cubic cadmium(II) fluoride, under 10 GPa / WC / calculated direct gap Eg,dir 3.618 eV [experimental value: CdF2 (Fm-3m) at ambient pressure: smallest direct gap = 8.7 eV]
B4PAsSb2 (space group I-42m) / PBEsol (remark: without LO-TO splitting) / highest phonon wavenumber at q = 0 (without LO–TO splitting) 700 cm⁻¹
Ta2VN3 (space group P-6m2) / RPBE / E_f -1.1 eV atom⁻¹
SnGaAg (space group R3m) / PBEsol / lowest zone-center optical phonon frequency (negative if imaginary) 50.29 cm⁻¹
wurtzite zinc telluride (space group P6₃mc), under 3 GPa / PBEsol / hole effective mass mh* harmonically averaged over directions 0.242 m_0 / Hill shear modulus 23.58 GPa / E_Hill 62.94 GPa / second-order elastic constant C11 97.16 GPa / second-order elastic constant C12 50.91 GPa [experimental value: ZnTe (F-43m) at ambient pressure: shear modulus = 23.5 GPa, Young's modulus = 61.1 GPa; ZnTe (phase not stated) at ambient pressure: hole mass = 0.6 m_e (directional geometric average mass)]
AlGaInP₃ (space group P3m1), +0.8% uniaxial strain parallel to [0001] / LDA / hole effective mass mh* harmonically averaged over directions 0.232 m_0 / E_strained − E_unstrained 0.596 meV/atom / uniaxial tensile stress (negative in compression) 1.140 GPa
B11 CuTi, (110) plane strained biaxially by -3.6% / PBE / near-Fermi-level density of states (DOS, window half-width ≈ 0.2 eV) 0.580 states/eV per atom / average Fermi velocity 3.931 10⁵ m/s / E_strained − E_unstrained 36.34 meV/atom / half-trace of the in-plane stress tensor (compression negative) -11.53 GPa
calcite calcium carbonate / r2SCAN+rVV10 / calculated E_gap 5.7 eV
Ge₂Sn (space group I4₁/amd) / PBEsol (remark: without LO-TO splitting) / highest phonon wavenumber at q = 0 (without LO–TO splitting) 242 cm⁻¹
tantalum monoxide (space group Pm3̄m) / LDA / lowest zone-center optical phonon frequency (negative if imaginary) 119.6 cm⁻¹
zinc-blende cadmium telluride, +1.5% biaxial strain parallel to (001), zero out-of-plane strain / RPBE / electron effective mass m* 0.06 m_0 [experimental value: unstrained CdTe (F-43m): electron mass = 0.1 m_e (298 K)]
trititanium aluminide (space group P6₃/mmc) / r2SCAN / density 4.277 g/cm³ / avg. NN distance rNN 2.817 Å / lattice parameter along the a axis 5.747 Å / cell length c 4.631 Å / avg. NN distance at the Al site (12 neighbors) 2.851 Å [experimental value: density = 4.15 g/cm³ (α2 (DO19)), a = 5.729, c = 4.574 Å (D019)]
cubic lithium sulphide, under 5 GPa / PBEsol / Voigt-Reuss-Hill Poisson ratio ν_VRH 0.238 / isotropic aggregate VP 7.757 km s⁻¹ / polycrystalline transverse sound velocity 4.550 km s⁻¹ / Debye characteristic temperature from elastic data 628.2 K
NbW (space group Pm3̄m) / PBE (remark: doubtful) / average Fermi velocity 7.939 10⁵ m/s
cubic strontium fluoride / r2SCAN / electron effective mass m* 0.52 m_0
low quartz (silicon dioxide) / PBE+D3 / mean atomic volume 12 Å3/atom [experimental value: volume = 12.56 Å³/atom (diffraction)]